Calculated properties

Q: What does r²SCAN give for C54 titanium disilicide [No. 70] ((100) in-plane biaxial strain of -1.6%)?
A: The electronic DOS in a window of about ±0.2 eV centered on the Fermi energy is 0.329 states/eV per atom, the ħω_p (directional average) is 5.356 eV, the bulk resistivity × MFP, directional mean is 12.22 10⁻¹⁶ Ω m², the strain energy E_s is 8.977 meV per atom and the mean biaxial stress (tension positive) is -6.720 GPa.
Experiment gives unstrained TiSi2 (Fddd) a plasma energy of 4.2 eV (optical).

Q: What does PBEsol+SOC give for CuAl2-type iron digermanide (-0.8% uniaxial deformation along [001])?
A: The electronic DOS in a window of about ±0.2 eV centered on the Fermi energy is 0.489 states/eV per atom, the highest spin moment of any atom is 1.329 μB and the highest atom-resolved orbital moment m_L in absolute value is 0.022 μB.
As measured, unstrained FeGe2 (tetragonal Al2Cu type, I4/mcm) has an ordered moment of 1.2 μB (for Fe).

Task: estimate the HSE06 result for LaTi2Ni [No. 123] (in the LaSc2Ni lattice).
Answer: electronic DOS in a window of about ±0.2 eV centered on the Fermi energy 1.292 states/eV per atom and mean carrier speed at the Fermi energy 2.688 10⁵ m/s

Task: estimate the AM05 result for IrCu2Al [No. 216].
Answer: electronic DOS in a window of about ±0.2 eV centered on the Fermi energy 0.358 states/eV per atom and mean carrier speed at the Fermi energy 7.152 10⁵ m/s

Q: What does r²SCAN+D3(BJ) give for Ba3Si5 [P-62m] (on the lattice of Sr3Si5)?
A: The electronic DOS in a window of about ±0.2 eV centered on the Fermi energy is 0.324 states/eV per atom.

Task: estimate the PBEsol result for MnP-type WP [Pnma] (+2% biaxial strain in the (010) plane).
Answer: electronic DOS in a window of about ±0.2 eV centered on the Fermi energy 0.487 states/eV per atom, strain energy E_s 17.07 meV per atom and mean biaxial stress (tension positive) 9.149 GPa

Task: estimate the PBEsol result for D019 Fe3Sn [No. 194] (shear strain of +1.8% between the [11-20] and [0001] directions).
Answer: electronic DOS in a window of about ±0.2 eV centered on the Fermi energy 0.646 states/eV per atom, spin polarisation near the Fermi level -8.43 %, highest spin moment of any atom 2.241 μB, strain energy E_s 0.877 meV per atom and shear stress τ 1.179 GPa
When unstrained Fe3Sn (D0_19, P63/mmc) is measured, the ordered moment is 2.27 μB (for Fe, 77 K).

Q: What does r²SCAN-L give for Ga2AlPSb2 [No. 156]?
A: The electronic DOS in a window of about ±0.2 eV centered on the Fermi energy is 0.035 states/eV per atom.

Q: What does LDA give for AgGa [No. 166]?
A: The electronic DOS in a window of about ±0.2 eV centered on the Fermi energy is 0.342 states/eV per atom and the mean carrier speed at the Fermi energy is 10.84 10⁵ m/s.

Q: What does HSE06 give for Rh2AlSi2 [No. 164] (in the Ni2AlSi2 lattice)?
A: The electronic DOS in a window of about ±0.2 eV centered on the Fermi energy is 0.160 states/eV per atom.

Q: What does PBEsol+SOC give for LaAuZn2Si [No. 44]?
A: The electronic DOS in a window of about ±0.2 eV centered on the Fermi energy is 0.362 states/eV per atom.

Q: What does r²SCAN give for Cu2AgAu [P2/m]?
A: The electronic DOS in a window of about ±0.2 eV centered on the Fermi energy is 0.288 states/eV per atom and the mean carrier speed at the Fermi energy is 10.96 10⁵ m/s.

Q: What does optB88-vdW give for Ti3Au2Ga [No. 123]?
A: The electronic DOS in a window of about ±0.2 eV centered on the Fermi energy is 1.095 states/eV per atom.

Q: What does LDA give for Hf3Ru2Ni [No. 123] (in the Hf3Ru2Ir lattice)?
A: The electronic DOS in a window of about ±0.2 eV centered on the Fermi energy is 0.743 states/eV per atom.

Q: What does r²SCAN give for NiPd3In2 [No. 164]?
A: The electronic DOS in a window of about ±0.2 eV centered on the Fermi energy is 0.407 states/eV per atom.

Q: What does HSE06 give for TiHfTaSe6 [No. 156]?
A: The electronic DOS in a window of about ±0.2 eV centered on the Fermi energy is 0.276 states/eV per atom.